First-principles data

YFeB (P4/nmm), at 8 GPa by rMS-RPBEl (remark: doubtful: it relaxed to a cell whose proportions differ from the given one's by over 8%) -> density of states within about 0.2 eV of the Fermi level 0.637 states/eV per atom, spin polarisation near the Fermi level -24.85 %, largest spin moment on one atom 1.582 μB
monoclinic Ge₃SiC₄ (Pm) by GFN1-xTB (tight binding) (remark: doubtful: it relaxed to a cell whose proportions differ from the given one's by over 8%) -> density of states within about 0.2 eV of the Fermi level 0.243 states/eV per atom
monoclinic Ta₂NiAs (P2₁/m) by MACE-MPA-0 (machine-learned potential) -> bulk modulus 229 GPa
monoclinic Ti₃MoAl₈ (Cm) by rMS-RPBEl -> calculated band gap 0.00 eV
Na2BePbP2 (P3m1) by HSE -> calculated smallest direct gap 1.182 eV
orthorhombic tantalum(IV) sulfide (TaS₂) (Fmm2) by r2SCAN+D3(BJ) -> volume 19.7 Å³ per atom [experiment: TaS2 (P63/mmc): volume = 19.18 Å³/atom (diffraction)]
tetragonal Sc₄Ru₃Pd (I4₁/amd) by GGA-PBEsol -> volume 16.1 Å³ per atom
monoclinic CoIrPt₄Al₈ (C2/m) by GGA-PBEsol -> density of states within about 0.4 eV of the Fermi level 0.202 states/eV per atom
Sb4TeSe3I4 (P3m1) by TPSSh -> calculated band gap 1.61 eV
orthorhombic Al₅SeS₄ (Immm) by PET-OMAD-S (machine-learned potential) (remark: without LO-TO splitting) -> top optical phonon 282 cm⁻¹
monoclinic SrCaPtCuAl₄ (C2), Amm2 order by GGA-PBEsol -> calculated band gap 0.00 eV
AgMnInTe3 (Cm), spins parallel by HSE -> net moment 0.83 μB per atom
trigonal HfTi₂Se₆ (P3̄1c) by v2-sregTM -> density of states within about 0.4 eV of the Fermi level 0.282 states/eV per atom
cubic FeIn₄ (Im3̄m) by PET-OMat-S (machine-learned potential) -> volume 23.3 Å³ per atom
Li2BaSiO4 (I-42m) by PBEsol+D3(BJ) -> calculated smallest direct gap 4.836 eV
tetragonal carbon dioxide (CO₂) (P4₂/mnm), at 2 GPa by rVV10 -> lowest optical phonon at the zone centre (negative if imaginary) 127.5 cm⁻¹
trigonal HgCdSeTe (P3m1), -1.2% uniaxial strain along [1-100] by SOGGA -> energy relative to the unstrained cell 0.477 meV/atom, uniaxial stress, positive in tension -0.411 GPa
tetragonal Hg₂SiTe₄ (I4̄2m) by mBEEF -> volume 34.9 Å³ per atom
tetragonal CoNi₅Ti (I4mm) by r²SCAN -> net moment 0.79 μB per atom
Au6Sn2Bi3Sb (Amm2), +0.8% uniaxial strain along [001] by GGA-PBEsol -> volume 23.9 Å³ per atom
cubic SnSi₅N₈ (F4̄3m) by rev-vdW-DF2 -> mean electron mass 0.47 electron masses
WC-type niobium mononitride (P6̄m2), at 1.5 GPa by vdW-DF2 -> density of states within about 0.2 eV of the Fermi level 0.111 states/eV per atom, enthalpy relative to the P63/mmc structure -206.9 meV/atom
Ag3PO4 (P-43n), +1.6% uniaxial strain along [001] by MACE-MPA-0 (machine-learned potential) -> volume 14.4 Å³ per atom [experiment: unstrained Ag3PO4 (P-43n): volume = 13.68 Å³/atom (diffraction)]
orthorhombic VRuCoAg (Pmmm) by GGA-PBEsol (remark: doubtful) -> net moment 0.21 μB per atom
LiBiO3 (R3c) by MACE-MPA-0 (machine-learned potential) -> elastic constant C44 53.47 GPa, Poisson's ratio (Hill average) 0.241, longitudinal speed of sound in a polycrystal 4.513 km/s, transverse speed of sound in a polycrystal 2.636 km/s, elastic Debye temperature 379.1 K
monoclinic C₁₀H₈N₂ (P2₁/c) by HSE06+D3 -> volume 10.5 Å³ per atom [experiment: volume = 10.67 Å³/atom (100 K, diffraction)]
hexagonal AgAl₃ (P6₃/mmc), on the lattice of RuAl3 by OFR2 -> density of states within about 0.2 eV of the Fermi level 0.445 states/eV per atom
monoclinic SrW₂S₆ (C2/m) by r2SCAN-L -> median energy of the optical transitions 2.951 eV
tetragonal Mn₂CoGe (P4/mmm), -1.5% biaxial strain in the (001) plane by rVV10 -> orbital moment of the most magnetic element 0.016 μB, energy relative to the unstrained cell 4.900 meV/atom, mean in-plane stress, positive in tension -4.193 GPa
ZrTi6Sn4 (R-3m), -2% biaxial strain in the (0001) plane by r²SCAN -> strain normal to the (0001) plane 0.930 %
tetragonal Sr₂Pd₂Ag (P4/mbm) by r²SCAN -> volume 24.7 Å³ per atom
4H-elemental silver, -2% uniaxial strain along [0001] by EAM (force field) -> volume 17.0 Å³ per atom [experiment: unstrained Ag (P63/mmc): volume = 18.04 Å³/atom (diffraction)]